Formula	Symmetry	Case	expt.	Functional	Remark	Volume [Å³/atom]
Cr3Mo3Sn2	R-3	-	-	SevenNet-l3i5 (machine-learned potential)	-	15.3
GeW4Se10	P-3m1	-	-	r2SCAN+rVV10	-	21.2
B2AsBi	R3m	-	-	DFT (LDA)	-	16.4
V8Zn	I4/mmm	-	-	PET-OMat-S (machine-learned potential)	-	13.6
Mg2Ru2O7	Fd-3m	-	-	SevenNet-0 (machine-learned potential)	-	11.3
UCoGa	P-62m	-	-	SevenNet-l3i5 (machine-learned potential)	-	16.6
Föppl-structure dilithium peroxide	-	-	volume = 8.47 Å³/atom (diffraction)	DFT-PBEsol	-	8.0
ZnGa2S2TeSe	P1	+0.8% uniaxial strain along [001]	-	DFT-HSE06	-	24.5
Ba2Cu2NiO2Se2	I4/mmm	-	-	DFT-PBEsol	-	17.6
HfPd4Al3	R-3m	-	-	DFT-r2SCAN	-	15.3
Mo2IrO6	P-3m1	at 2.5 GPa	-	CHGNet 0.3.0 (machine-learned potential)	not the ground state	10.3
Bi3InS6	R3m	-	-	HSE06+D3	-	25.4